cubic barium zirconate, -1.2% [001] uniaxial strain; MACE-MPA-0 (machine-learned potential); V/N: 15.3 Å³ per atom; vs experiment: unstrained BaZrO3 (Pm-3m): volume 14.73 Å³/atom (diffraction)
WSSe (P6₃mc), at the lattice parameters of ReSSe; PBE+D3(BJ); nearest-neighbor distance averaged over all atoms: 2.436 Å; W-site bond length averaged over the 6 nearest neighbours: 2.457 Å
CuIn₂PS₂ (I-4m2); PBE+D3(BJ); calculated band gap: 0.00 eV
NiFe₂ (Fm-3m); PET-OMat-S (machine-learned potential); lowest q = 0 optical phonon frequency ν_opt (minus sign if imaginary): 194.4 cm^-1
ordered CuInS₀.₅Se₁.₅ (C2); r²SCAN (remark: doubtful: it includes the strain energy of another functional's geometry); formation energy per atom: -0.57 eV atom⁻¹
Ba₂ZrSnO₆ (P4/mmm); revPBE; lowest q = 0 optical phonon frequency ν_opt (minus sign if imaginary): 83.03 cm^-1
Li₂IrGa (F-43m); GGA-PBEsol (remark: without LO-TO splitting); highest optical phonon frequency at Γ: 447 cm^-1
SnPtS₂Se₂ (P2/m); optB88-vdW; harmonic average of the effective mass of holes over crystal directions: 0.307 m_0
orthorhombic dicobalt silicide; GGA-PBEsol; formation energy per atom: -0.55 eV atom⁻¹; vs experiment: formation enthalpy -27.6 kcal/mol (Co2Si type, orthorhombic)
CeSnO₄ (C2/c); WC; calculated band gap: 1.92 eV
tin diselenide (SnSe₂), atomically thin sheet, at the lattice parameters of SnS₂; r²SCAN (remark: without LO-TO splitting); highest optical phonon frequency at Γ: 283 cm^-1
silver iodide-IV, +1.5% (001) biaxial strain; PBE+D3(BJ); strain perpendicular to the (001) plane: -2.352 %
Cs₂PdAgF₆ (Fm-3m); r2SCAN+SOC; DOS near E_F (about ±0.2 eV): 0.418 states/eV per atom
h-scandium nitride; GGA-PBEsol; V/N: 13.1 Å³ per atom; vs experiment: ScN (Fm-3m): volume 10.94 Å³/atom (diffraction)
AgCuIn (P3m1); GGA-PBEsol; formation energy per atom: 0.10 eV atom⁻¹
MnFePt3Ni3 (P-4m2), +1.5% biaxial strain in the (001) plane; MACE-MPA-0 (machine-learned potential); V/N: 13.5 Å³ per atom
TiAu₃Al₈ (C222); EAM (force field); V/N: 19.0 Å³ per atom
WMo₂VS₈ (Imm2); r²SCAN; DOS near E_F (about ±0.4 eV): 0.243 states/eV per atom
Tl₂TaNbS₅O (Pmmm), pressure: 3 GPa; GGA-PBEsol (remark: doubtful); density of states at the Fermi level: 0.215 states/eV per atom
MoReS2Se2 (Pm), +1.2% biaxial strain in the (001) plane; PBE+D3(BJ); lattice constant a: 5.686 Å; b-axis length: 3.184 Å; c-axis length: 12.47 Å; calculated density: 7.419 g/cm3; nearest-neighbor distance averaged over all atoms: 2.438 Å; shortest Se nearest-neighbour distance: 2.494 Å
GeSn3 (C2/m), at 2 GPa; DFT-LDA; DOS near E_F (about ±0.2 eV): 0.077 states/eV per atom
ordered W₀.₅Mo₀.₅S₂ (Pm); DFT-LDA; formation energy per atom: -0.94 eV atom⁻¹
ordered Ba₀.₅Sr₀.₅TiO₃ (R3m), -2% (0001) biaxial strain; GW (G0W0@PBE); calculated band gap: 3.34 eV; vs experiment: Ba0.5Sr0.5TiO3 (alloy, Pm-3m): band gap 3.46 eV (film, optical absorption edge)
ordered Ta₁.₅Nb₁.₅CN₂ (Cm), +1% (001) biaxial strain; PET-OMat-S (machine-learned potential); V/N: 11.1 Å³ per atom